[AM05] SrHSeBr (P6_3mc): atomic volume = 27.9 Å³ per atom
[DFT-PBEsol] ZnSiBiSb (I2_12_12_1): atomic volume = 28.6 Å³ per atom
[PET-OMat-S (machine-learned potential)] Zr2WTi2C5 (R3m): atomic volume = 11.3 Å³ per atom
[SevenNet-0 (machine-learned potential)] La4In5S13 (Pbam): atomic volume = 24.2 Å³ per atom; vs lab value: volume = 23.38 Å³/atom (diffraction)
[DFT (r2SCAN)] Pb2ZrSnO6 (P4mm): atomic volume = 14.1 Å³ per atom
[DFT-PBEsol] Mg4Zn3O7 (R-3m), at 4 GPa: atomic volume = 9.3 Å³ per atom
[PET-OMAD-S (machine-learned potential)] CaAg2Ge2 (I4/mmm), +3% biaxial strain in the (001) plane: atomic volume = 20.4 Å³ per atom; vs lab value: unstrained CaAg2Ge2 (I4/mmm): volume = 20.49 Å³/atom (diffraction)
[r2SCAN+D3(BJ)] W2SSe2Te (P3m1), +1.6% biaxial strain in the (0001) plane: atomic volume = 21.5 Å³ per atom
[DFT-PBEsol] double perovskite La2FeCoO6 (R-3), -2.25% uniaxial strain along [0001]: atomic volume = 11.0 Å³ per atom
[DFT-PBEsol] InAl7As7P (Cm), at 2 GPa: atomic volume = 22.6 Å³ per atom
[DFT-PBEsol] Mn4PAs3 (Pm), +2.4% uniaxial strain along [001]: atomic volume = 13.1 Å³ per atom
[DFT-PBEsol] Hf5In3 (Cmmm): atomic volume = 21.0 Å³ per atom
[MACE-MPA-0 (machine-learned potential)] Ti2Rh2ZnCu (C2/m): atomic volume = 14.8 Å³ per atom
[HISS] Ni3CuAl2 (P3m1), -1.2% biaxial strain in the (11-20) plane: atomic volume = 11.7 Å³ per atom
[DFT-PBEsol] MgSnSb2 (I-42d): atomic volume = 34.4 Å³ per atom
[SevenNet-l3i5 (machine-learned potential)] Sr2CoO3H (Immm): atomic volume = 12.8 Å³ per atom